Be2ZnHgS4 (#111) (biaxial ε∥ = +0.5%, (001) plane) was studied in DFT (LDA), where its volume per atom equals 17.4 Å³/atom.
Within r2SCAN+D4, Cs2InCl5 (#107) is found to have a computed minimum direct energy gap of 4.099 eV.
Within LAK, RuCuZn (#129) (remark: doubtful: it includes the strain energy of another functional's geometry) is found to have a formation energy per atom of -0.05 eV per atom.
GeSn4C (#8) was studied in hybrid DFT (HSE06), where its volume per atom equals 25.5 Å³/atom.
ScInY2N4 (#12) was studied in DFT (r2SCAN), where its computed bandgap equals 1.35 eV.
Within hybrid DFT (HSE06), Mg3VO4 (P2/c) (-3.6% biaxial strain in the (100) plane, other dimensions held) (remark: without LO-TO splitting) is found to have a top zone-centre optical mode of 651 1/cm.
RhCu2In (#123) was studied in r2SCAN+D3(BJ)-ATM+SOC, where its DOS within ~0.2 eV of EF equals 0.234 states/eV per atom and its mean Fermi speed equals 6.946 10⁵ m/s.
CsRb2LiF4 (#44) was studied in hybrid DFT (HSE06), where its computed bandgap equals 6.99 eV.
Within DFT (r2SCAN), Pb2Sn3HgSe6 (Cm) is found to have a lowest optical phonon frequency at Γ (imaginary shown as negative) of 31.42 1/cm.
Within DFT (r2SCAN), Ga2S2Te (#9) (+3% uniaxial strain parallel to [100]) is found to have a lowest optical phonon frequency at Γ (imaginary shown as negative) of 54.51 1/cm.
Within GAM, RbNaZn2Sb2 (P-3m1) is found to have a computed minimum direct energy gap of 0.303 eV.
Al2WO6 (P-31m) (-3.6% biaxial strain in the (0001) plane, other dimensions held) was studied in DFT (r2SCAN), where its mean NN distance equals 1.845 Å, its minimum distance from Al to its nearest neighbors equals 1.839 Å and its maximum first-shell bond length around aluminum equals 1.839 Å.
Ta4As5P3 (#1) was studied in hybrid DFT (HSE06), where its computed bandgap equals 0.00 eV.
Co2C (Pnnm) (-0.75% biaxial strain in the (001) plane) was studied in DFT (r2SCAN), where its lowest optical phonon frequency at Γ (imaginary shown as negative) equals 144.5 1/cm.
Ba2Y2AsP (#74) was studied in hybrid DFT (HSE06), where its DOS within ~0.4 eV of EF equals 0.618 states/eV per atom.
Within hybrid DFT (HSE06), Heusler MnFe2Si (remark: doubtful: the cells may be in different spin or electronic states, so their differences needn't come from the stated change) is found to have a DOS within ~0.2 eV of EF of 0.659 states/eV per atom, a near-EF spin polarization of -60.35 % and a largest on-site spin moment of 3.411 μ_B.
Mg4SbAs7 (P1) was studied in RS-DDH, where its computed bandgap equals 1.53 eV.
NaRuF6 (#148) (biaxial ε∥ = +0.5%, (0001) plane) was studied in DFT (PBEsol) (remark: doubtful: it relaxed to a cell whose proportions differ from the given one's by over 8%; without LO-TO splitting), where its top zone-centre optical mode equals 652 1/cm.
Within hybrid DFT (HSE06), NaAgLiSb (#186) (biaxial ε∥ = -1%, (0001) plane) is found to have a computed minimum direct energy gap of 0.324 eV, a ΔE vs. the undeformed cell of 1.395 meV atom⁻¹ and an average in-plane stress (tensile positive) of -0.948 GPa.
Within DFT (r2SCAN), Ga3AlP2As2 (#25) (1 GPa) is found to have a volume per atom of 21.3 Å³/atom.
Au3In (#59) was studied in MS0, where its volume per atom equals 17.7 Å³/atom. Measurements on it find a volume of 17.98 Å³/atom (diffraction).
Within hybrid DFT (HSE06), Be3Hg2ZnS6 (P3m1) is found to have a computed minimum direct energy gap of 1.325 eV.
Within WC, BaSrLa2Pt8 (#71) (remark: doubtful: it includes the strain energy of another functional's geometry) is found to have a formation energy per atom of -0.80 eV per atom.
Within PBEsol on HSE06 bands with spin–orbit coupling, K2MgCdAs2 (#115) is found to have a direction-averaged μe at 300 K of 555.5 cm2/V·s, a μe in the basal plane at 300 K of 609.3 cm2/V·s, a μe along c at 300 K of 448.1 cm2/V·s, a hole mobility at 300 K averaged over x, y and z of 32.58 cm2/V·s, a hole mobility in the ab plane at 300 K of 47.87 cm2/V·s and a hole mobility along the c axis at 300 K of 1.987 cm2/V·s.
Within DFT (PBEsol), Sr5MgO6 (#12) is found to have an isotropic shear modulus μ (Hill approximation) of 56.67 GPa, a Hill Young's modulus EH of 142.3 GPa, a Poisson's ratio (Hill) of 0.256, a longitudinal acoustic velocity (polycrystalline average) of 5.910 km s⁻¹ and a polycrystalline shear wave velocity of 3.385 km s⁻¹.
Within MACE-MPA-0 (machine-learned potential), Al2MoNi (#65) is found to have a volume per atom of 13.6 Å³/atom.
Ga2Al3N5 (#160) was studied in MACE-MPA-0 (machine-learned potential), where its elastic tensor component C44 equals 93.47 GPa, its Poisson's ratio (Hill) equals 0.250, its estimated Vickers hardness (empirical correlation) equals 16.15 GPa, its longitudinal acoustic velocity (polycrystalline average) equals 8.581 km s⁻¹, its polycrystalline shear wave velocity equals 4.952 km s⁻¹ and its Debye temperature from elastic wave velocities equals 734.7 K.
Li2AgAsS4 (I-42m) was studied in PET-OMat-S (machine-learned potential), where its volume per atom equals 21.3 Å³/atom.
Within DFT (r2SCAN), Ti3Zn (#139) is found to have a ρλ perpendicular to the c-axis of 14.99 10⁻¹⁶ Ω m² and a ρ0 × λ (∥ c) of 16.46 10⁻¹⁶ Ω m².
Within MACE-MPA-0 (machine-learned potential), Ag2AuTlTiO4 (#111) (remark: without LO-TO splitting) is found to have a top zone-centre optical mode of 586 1/cm.
ZrCu2Ni2Ga (#44) ((001) plane strained biaxially by +1%, remaining dimensions unchanged) was studied in PET-OMat-S (machine-learned potential), where its lowest optical phonon frequency at Γ (imaginary shown as negative) equals 51.76 1/cm.
Within DFT (PBEsol), HfTe4 (#124) (remark: without LO-TO splitting) is found to have a top zone-centre optical mode of 170 1/cm.